{"formula": "TeMoO6", "sg": "#99", "xc": "PBE+U", "calculated smallest direct gap [eV]": 1.331}
{"formula": "K2TaNbO6", "sg": "P4/mmm", "xc": "DFT (LDA)", "calculated smallest direct gap [eV]": 2.001}
{"formula": "Se", "sg": "P3121", "case": "+2% uniaxial strain along [0001]", "xc": "optB88-vdW", "calculated smallest direct gap [eV]": 0.335, "expt.": "unstrained Se (P3221): smallest direct gap 1.95 eV (at an unstated temperature)"}
{"formula": "CdHgTe2", "sg": "P3m1", "xc": "DFT-PBEsol", "remark": "doubtful: the gap is so narrow that the bands may be crossed or inverted", "calculated smallest direct gap [eV]": 0.052}
{"formula": "2H-MoTe2", "sg": "#194", "case": "under 1 GPa pressure", "xc": "PW91", "calculated smallest direct gap [eV]": 1.009, "expt.": "MoTe2 (P63/mmc) at ambient pressure: smallest direct gap 1.06 eV (spectroscopic ellipsometry)"}
{"formula": "GeBi2Te4", "case": "sheet, +3% biaxial strain in its plane", "xc": "DFT-PBE", "remark": "doubtful: the gap is so narrow that the bands may be crossed or inverted", "calculated smallest direct gap [eV]": 0.378}
{"formula": "CdZnS2", "sg": "P3m1", "xc": "PBE+D3", "calculated smallest direct gap [eV]": 1.354}
{"formula": "Mg3CTe", "sg": "#221", "case": "(001)-plane biaxial strain: -1.2%", "xc": "DFT-r2SCAN", "calculated smallest direct gap [eV]": 1.032}
{"formula": "AlAsO4", "sg": "I-4", "xc": "PBE+D3(BJ)", "calculated smallest direct gap [eV]": 4.435}
{"formula": "Pb2LaNbO6", "sg": "#12", "xc": "GW (G0W0 from PBEsol)", "calculated smallest direct gap [eV]": 2.506}
{"formula": "Pb2HfSnO6", "sg": "P4/mmm", "case": "at 4 GPa", "xc": "DFT (LDA)", "calculated smallest direct gap [eV]": 2.443}
{"formula": "rutile GeO2", "sg": "#136", "xc": "DFT-r2SCAN", "calculated smallest direct gap [eV]": 2.400, "expt.": "band gap 4.68 eV (rutile, 10 K, optical absorption)"}
{"formula": "Li2TaAsO6", "sg": "P4/m", "xc": "DFT-PBE", "calculated smallest direct gap [eV]": 1.518}
{"formula": "InGa5PAs5", "sg": "#156", "xc": "DFT-HSE06", "calculated smallest direct gap [eV]": 0.931}
{"formula": "Li4PCl", "sg": "R-3m", "case": "+2% biaxial strain in the (0001) plane", "xc": "GW (G0W0 from PBE)", "calculated smallest direct gap [eV]": 1.894}
{"formula": "BaSrCaMgSi2O8", "sg": "P3m1", "case": "-3% uniaxial strain along [0001]", "xc": "PBE0@PBE", "calculated smallest direct gap [eV]": 7.343}
{"formula": "NaYbTe2", "sg": "#166", "xc": "HSEsol", "remark": "4f levels left out", "calculated smallest direct gap [eV]": 3.092}
{"formula": "ordered AlP0.75Sb0.25", "sg": "#38", "xc": "B3PW91", "calculated smallest direct gap [eV]": 1.609}
{"formula": "B1 CaS", "xc": "DFT-r2SCAN", "calculated smallest direct gap [eV]": 3.637, "expt.": "smallest direct gap 5.34 eV (NaCl structure, 2 K, at X)"}
{"formula": "ordered Mg0.75Zn0.25O", "sg": "#123", "xc": "HSE03", "calculated smallest direct gap [eV]": 5.093}
{"formula": "ordered Hf0.75Zr0.25O2", "sg": "#38", "case": "(100)-plane biaxial strain: +0.8%", "xc": "DFT-PBEsol", "calculated smallest direct gap [eV]": 4.480}
{"formula": "In2GaAs3", "sg": "#44", "case": "lattice parameters set to In2GaP3 values", "xc": "HSEsol", "calculated smallest direct gap [eV]": 0.952}
{"formula": "LiCuS", "sg": "#194", "case": "(0001)-plane biaxial strain: +3%", "xc": "DFT-PBEsol", "calculated smallest direct gap [eV]": 0.535}
{"formula": "stishovite (SiO2)", "sg": "P42/mnm", "case": "+3% uniaxial strain along [100], other dimensions held", "xc": "DFT-PBE", "calculated smallest direct gap [eV]": 4.847, "expt.": "unstrained SiO2 (P42/mnm): optical gap 8.75 eV (single crystal, 290 K, optical absorption threshold)"}
{"formula": "rock-salt BaSe", "sg": "#225", "xc": "PBE0", "calculated smallest direct gap [eV]": 3.809, "expt.": "smallest direct gap 3.66 eV (NaCl structure, 2 K, at X)"}
{"formula": "BiSbSeTe2", "sg": "#160", "xc": "PBE0@PBE", "calculated smallest direct gap [eV]": 0.390}
{"formula": "SnHfO4", "sg": "#65", "case": "lattice parameters set to SnGeO4 values", "xc": "PBE0@PBE", "calculated smallest direct gap [eV]": 5.710}
{"formula": "BaCaZr2O6", "sg": "#123", "xc": "PBE0@PBE", "calculated smallest direct gap [eV]": 5.926}
{"formula": "LuNbO4", "sg": "#115", "case": "under 10 GPa pressure", "xc": "DFT-HSE06", "calculated smallest direct gap [eV]": 3.541}
{"formula": "GaB2P3", "sg": "#36", "case": "(100)-plane biaxial strain: -1.2%", "xc": "PBE+D3(BJ)", "calculated smallest direct gap [eV]": 0.371}
{"formula": "BaCaMg4As4", "sg": "#10", "xc": "DFT-PBEsol", "calculated smallest direct gap [eV]": 1.097}
{"formula": "NaSbF6", "sg": "#225", "case": "uniaxial strain ∥ [110]: -0.8%", "xc": "PBE0@PBE", "calculated smallest direct gap [eV]": 8.222}